DFT results

Calculations on ordered In0.5Al0.5P0.5Sb0.5 in Pmm2, orthorhombic (keeping the InGaPSb lattice) with LDA yield a theoretical smallest direct gap of 0.303 eV.
Calculations on Cs2AgAuCl6 in Fm-3m, cubic with GGA-PBEsol yield a lattice constant a of 10.16 Å, a density of 4.966 g/cm³ and a mean distance to the nearest neighbour of 2.736 Å. Experimentally, Cs2AgAuCl6 (Fm-3m) has a = 10.45 Å (diffraction).
Calculations on Li4AgCuAs2 in R3m with GGA-PBE yield a formation energy of -0.47 eV per atom.
Calculations on GeSi3O8 in Cmmm (+1.5% biaxial strain in the (001) plane) with GGA-PBE yield an electron effective mass of 0.40 electron masses.
Calculations on a sheet of WCrO6 with GGA-PBE yield a lattice constant a of 3.585 Å, a lattice constant b of 3.901 Å, a mean distance to the nearest neighbour of 1.725 Å, a height between the outermost atoms of 6.215 Å, a shortest distance from Cr to its first shell of neighbours of 1.575 Å and a longest distance from Cr to its first shell of neighbours of 1.603 Å.
With GFN1-xTB (tight binding), we obtain for a two-dimensional structure of Mo3S5Te an electron effective mass of 0.59 electron masses.
With r²SCAN, we obtain for ordered Mg0.5Zn0.5O in Pmc2_1, orthorhombic (-0.8% axial strain in the [100] direction) a volume of 11.8 Å³ per atom.
With MACE-MPA-0 (machine-learned potential), we obtain for In3Te2S in P-3m1, trigonal (-1.5% isotropic strain within the (0001) plane) an energy relative to the unstrained cell of 2.313 meV/atom and a mean in-plane stress, positive in tension of -0.869 GPa.